DFT results

| crystal | space group | case | experimental value | theory | remark | volume per atom [Å^3/atom] |
|---|---|---|---|---|---|---|
| orthorhombic silicon carbide | Pmma | 2 GPa | SiC (R3m) at ambient pressure: volume 10.33 Å³/atom (diffraction) | r²SCAN | - | 10.5 |
| orthorhombic aluminium niobate | Pmma | - | - | MACE-MPA-0 (machine-learned potential) | - | 13.6 |
| wurtzite GaAs | P63mc | - | GaAs (F-43m): volume 22.59 Å³/atom (diffraction) | GFN1-xTB (tight binding) | - | 24.1 |
| orthorhombic FeCoPtNi | Pmmm | - | - | PBEsol | - | 11.9 |
| trigonal CoCuIn$_{3}$ | P3m1 | -1% (11$\bar{2}$0) biaxial strain | - | PBE | - | 18.6 |
| orthorhombic Nb$_{3}$CN$_{2}$ | Amm2 | - | - | PET-OMat-S (machine-learned potential) | - | 11.9 |
| monoclinic Hf$_{3}$Ta$_{3}$BC$_{5}$ | Cm | -0.8% (001) biaxial strain | - | PET-OMat-S (machine-learned potential) | - | 11.9 |
| rhombohedral Pb$_{5}$Sn$_{2}$S$_{5}$Se$_{2}$ | R3m | +1.5% (10$\bar{1}$0) biaxial strain | - | PET-OMAD-S (machine-learned potential) | - | 26.2 |
| monoclinic Ta$_{5}$NbN$_{3}$ | Cm | +1% (001) biaxial strain | - | PBE | - | 13.6 |
| monoclinic Pd$_{2}$CoNiO$_{4}$ | P2/m | uniaxially strained by -4.5% along [001] | - | PBEsol | - | 10.2 |
| W2Re2S5Se3 | P3m1 | - | - | PBE+D3(BJ) | - | 18.2 |
| GaAlN2 | Cm | +1% uniaxial strain along [010] | - | MACE-MPA-0+D3(BJ) (machine-learned potential) | - | 11.0 |
| MoSnSe4 | Imma | - | - | MACE-MPA-0 (machine-learned potential) | - | 26.0 |
| monoclinic Pb$_{3}$SSe$_{2}$ | C2/m | - | - | PBEsol | doubtful: it relaxed to a cell whose proportions differ from the given one's by over 8% | 27.5 |
| tetragonal RuNiAl$_{2}$ | P4/mmm | +2% (110) biaxial strain | - | PET-MAD-S 1.6 (machine-learned potential) | - | 13.0 |
| trigonal Ge$_{2}$Ga$_{2}$Te$_{5}$ | P$\bar{3}$m1 | +2.4% (0001) biaxial strain | - | LDA | - | 26.1 |
| monoclinic Hf$_{2}$S$_{3}$O | P2$_{1}$ | +2.4% (001) biaxial strain | - | PBE | - | 19.7 |
| tetragonal WTiO$_{4}$ | I$\bar{4}$m2 | - | - | PBE | - | 11.1 |
| WMoO4 | P-6m2 | - | - | r²SCAN+rVV10 | - | 11.3 |
| trigonal Mo$_{2}$Se$_{3}$Te | P3m1 | +2.4% (0001) biaxial strain | - | PBE+D3(BJ) | - | 21.6 |
| zinc-blende gallium bismuthide | - | -3% (110) biaxial strain | - | revPBE | - | 33.0 |
| WMoO6 | Pmm2 | - | - | PET-OMAD-S (machine-learned potential) | - | 14.0 |
| orthorhombic Y$_{3}$ScIn$_{2}$N$_{6}$ | Pmmm | +1% (001) biaxial strain | - | PBEsol | - | 13.5 |
| hexagonal TiMn$_{2}$ | P6$_{3}$/mmc | - | volume 13.38 Å³/atom (diffraction) | MACE-MPA-0 (machine-learned potential) | - | 12.7 |
| tetragonal lithium hexafluorotitanate | P4$_{2}$/mnm | uniaxially strained by -1.5% along [100] | unstrained Li2TiF6 (P42/mnm): volume 10.64 Å³/atom (diffraction) | LDA | - | 9.9 |
| cubic gold | Im$\bar{3}$m | - | Au (Fm-3m): volume 16.96 Å³/atom (diffraction) | PBE | - | 18.0 |
| RuCo2Ni2Si10 | I4mm | at 12 GPa | - | PBE | - | 12.6 |
| orthorhombic MgSiAs$_{2}$O$_{8}$ | Amm2 | uniaxially strained by -2% along [010] | - | PET-MAD-S 1.6 (machine-learned potential) | - | 11.0 |
| orthorhombic GeSi$_{3}$ | Pmc2$_{1}$ | - | - | PET-MAD-S 1.6 (machine-learned potential) | - | 20.8 |
| monoclinic CdCu$_{4}$O$_{5}$ | Cm | - | - | PBEsol | - | 11.8 |
| cubic Pb$_{3}$HgTaP$_{4}$ | P$\bar{4}$3m | 8 GPa | - | PBEsol | - | 25.0 |
| tetragonal W$_{7}$Mo | P$\bar{4}$m2 | - | - | EAM (force field) | - | 16.6 |